Calculated properties

AlV2O4 [I4_1/amd]; GGA-PBE; unit-cell edge length a 5.842 Å; c-axis lattice parameter 8.318 Å
HfSn3O8 [Pmmm]; GGA-PBEsol; unit-cell edge length a 3.202 Å; unit cell dimension b 6.761 Å; c-axis lattice parameter 6.788 Å; volumetric mass density 7.487 g/cm³; mean NN distance 2.068 Å; mean Sn–neighbor distance (6 nearest neighbors) 2.070 Å
TiNiCl6 [R3]; PBE+D3(BJ); unit-cell edge length a 5.989 Å; c-axis lattice parameter 17.23 Å; volumetric mass density 2.972 g/cm³; mean NN distance 2.353 Å; average interlayer distance d 5.743 Å
ordered In0.5Al1.5O3 [R3]; GGA-PBEsol; unit-cell edge length a 4.964 Å; c-axis lattice parameter 13.32 Å
InSc2N3 [C2/m], carbon replacing nitrogen (site 4 of 4), doped with 16.7% carbon; r²SCAN; unit-cell edge length a 16.87 Å; unit cell dimension b 3.214 Å; c-axis lattice parameter 5.647 Å; mean dopant–neighbour distance over the 6 closest atoms 2.334 Å; volume change per atom 1.870 %
TaW2MoN4 [P-3m1], Nb substituting for Ta, 1 in 4; r²SCAN; unit-cell edge length a 2.858 Å; c-axis lattice parameter 11.59 Å; mean dopant–neighbour distance over the 6 closest atoms 2.229 Å; volume change per atom -0.012 %
Ir2ZnSi2 [P-3m1]; GGA-PBE; unit-cell edge length a 4.001 Å; c-axis lattice parameter 5.493 Å; volumetric mass density 11.03 g/cm³; mean NN distance 2.421 Å; separation of the closest pair of atoms 2.381 Å
AlGa2As3 [Imm2], indium replacing gallium, 1-in-10 replacement; GGA-PBEsol; unit-cell edge length a 4.041 Å; unit cell dimension b 12.12 Å; c-axis lattice parameter 5.710 Å; mean dopant–neighbour distance over the 4 closest atoms 2.600 Å; volume change per atom 1.312 %
AuYSe2 [P3m1]; GGA-PBE; unit-cell edge length a 4.556 Å; c-axis lattice parameter 6.200 Å; volumetric mass density 6.611 g/cm³; mean NN distance 2.708 Å; mean Se–neighbor distance (4 nearest neighbors) 2.755 Å
NaMgBO3 [C2/c]; GGA-PBE; unit-cell edge length a 5.057 Å; unit cell dimension b 8.878 Å; c-axis lattice parameter 5.580 Å; vs experiment: a = 5.013, b = 8.801, c = 5.528 Å (295 K, powder X-ray diffraction, on the paper's own axes)
HgCdSSe [P3m1]; DFT-LDA; unit-cell edge length a 4.181 Å; c-axis lattice parameter 6.849 Å; volumetric mass density 6.790 g/cm³; mean NN distance 2.540 Å; separation of the closest pair of atoms 2.516 Å
Ca3Ag3P2Bi [P3]; GGA-PBE; unit-cell edge length a 7.321 Å; c-axis lattice parameter 4.343 Å
Ir4ScLa [F-43m]; GGA-PBEsol; unit-cell edge length a 7.503 Å
PtSnS2Se2 [P3m1], vanadium replacing tin, 1-in-4 replacement; PBE+D3(BJ); unit-cell edge length a 3.681 Å; c-axis lattice parameter 10.88 Å; mean dopant–neighbour distance over the 6 closest atoms 2.465 Å; volume change per atom -2.720 %
YbGePI [R3m]; rev-vdW-DF2; unit-cell edge length a 3.986 Å; c-axis lattice parameter 23.21 Å; volumetric mass density 6.296 g/cm³; mean NN distance 2.782 Å; average interlayer distance d 7.736 Å
SnZn2GeO6 [R3], lithium replacing zinc (3-fold site), doped with 12.5% lithium; DFT-LDA; unit-cell edge length a 5.111 Å; c-axis lattice parameter 13.64 Å; mean dopant–neighbour distance over the 3 closest atoms 1.955 Å; volume change per atom -0.599 %